DFT results

* Pd3Sn4 in C2/m: MS-B86bl (remark: doubtful: it includes the strain energy of another functional's geometry) formation energy -0.53 eV per atom
* FePd6Ni2 in Fmmm, under biaxial strain of -1.2% in the (001) plane: EAM (force field) energy relative to the unstrained cell 1.951 meV/atom, mean in-plane stress, positive in tension -1.970 GPa
* TaTi4S7Se3 in P3m1: MS0 density of states within about 0.4 eV of the Fermi level 0.296 states/eV per atom
* LaIr2Ga2 in I4/mmm: r2SCAN volume 18.8 Å³ per atom
* Ta4V2Ge5 in Ibam: PET-OMat-S (machine-learned potential) shear modulus (Hill average) 88.19 GPa, Young's modulus (Hill average) 227.0 GPa, Poisson's ratio (Hill average) 0.287, longitudinal speed of sound in a polycrystal 5.083 km/s, transverse speed of sound in a polycrystal 2.779 km/s, elastic Debye temperature 368.3 K
* rock-salt YN in Fm-3m, shear strain of +1.12% between the [001] and [110] directions: LDA energy relative to the unstrained cell 0.692 meV/atom, shear stress 1.447 GPa
* PdO2F2 in P-1: HSE06 calculated band gap 2.06 eV
* TaCu5 in Cmmm, with the lattice vectors of TaRh5: r2SCAN mean distance to the nearest neighbour 2.703 Å, mean distance from the Cu site to its 12 nearest neighbours 2.720 Å
* Cu4NiAl5 in P4/mmm: PBEsol lattice constant a 2.947 Å, lattice constant c 14.53 Å, density 5.894 g/cm³, mean distance to the nearest neighbour 2.528 Å
* Cs2ScAlC4O12 in P-1: PBEsol mean electron effective mass 1.71 electron masses
* YTeF in P63/mmc, +1.2% uniaxial strain along [11-20]: PBEsol energy relative to the unstrained cell 0.765 meV/atom, uniaxial stress, positive in tension 0.939 GPa
* ErAgTe2 in P-421m, external pressure of 4 GPa: PBEsol net magnetic moment 0.69 μB per atom
* Hf4MnRh3 in P4/mmm: PBEsol density of states within about 0.2 eV of the Fermi level 0.734 states/eV per atom
* RuPtAl2 in P4/mmm: PBEsol elastic Debye temperature 466.7 K
* HfTa2C in Cmmm, uniaxially strained by +3% along [100]: r2SCAN longest distance from Ta to its first shell of neighbours 2.134 Å, mean transverse strain -0.572 %
* Nb2WCo5Ni4 in Pmm2: v2-sregTM density of states within about 0.4 eV of the Fermi level 0.572 states/eV per atom, spin polarisation near the Fermi level -12.25 %
* In4Al2P5As in P3m1, under biaxial strain of +0.8% in the (0001) plane: vdW-DF3-opt2 calculated band gap 0.63 eV
* Ir3Ru4 in Imm2: SevenNet-0 (machine-learned potential) volume 14.3 Å³ per atom
* CsKUBr6 in F-43m, (111)-plane biaxial strain: +1.5%, cell clamped out of plane: HSE03 (remark: doubtful: the cells may be in different spin or electronic states, so their differences needn't come from the stated change) largest spin moment on one atom 2.043 μB
* C3H3BrN2S3 in P21/m, under biaxial strain of -1% in the (001) plane: rVV10 volume 15.7 Å³ per atom
* HgInPTe in R3m: r2SCAN volume 30.1 Å³ per atom
* SnZn5S3TeSe2 in Cm: r2SCAN density 4.822 g/cm³, mean distance to the nearest neighbour 2.387 Å, lattice constant a 20.95 Å, lattice constant b 3.951 Å, lattice constant c 6.895 Å, β of the conventional cell 93.39 °
* FeCo5 in Cmmm: r2SCAN formation energy -0.04 eV per atom
* Pb3CdSSe3 in P4mm, +0.5% biaxial strain in the (001) plane: r2SCAN calculated smallest direct gap 0.608 eV
* Mg3Zn4Si2 in P-62m: HSE06 (remark: without LO-TO splitting) highest zone-center phonon frequency 298 cm⁻¹
* TaNb3Ni8Cu4 in Fmm2, external pressure of 10 GPa: r2SCAN volume 11.9 Å³ per atom
* CdHg3Te4 in R3m: PET-MAD-S 1.6+D3(BJ) (machine-learned potential) bulk modulus 41 GPa
* TaIr3Al2 in P4/mmm: r2SCAN density of states within about 0.2 eV of the Fermi level 0.254 states/eV per atom
* LuAlH6 in R-3m: HSE06 mean electron effective mass 0.28 electron masses
* MnCo7 in Im-3m: HSE06 calculated band gap 0.00 eV
* RbAgPtF6 in P312: PBEsol volume 19.0 Å³ per atom
* SmScSi in I4/mmm, under biaxial strain of +2.4% in the (100) plane: PBEsol volume 24.2 Å³ per atom [measured: unstrained SmScSi (I4/mmm): volume 23.48 Å³/atom (diffraction)]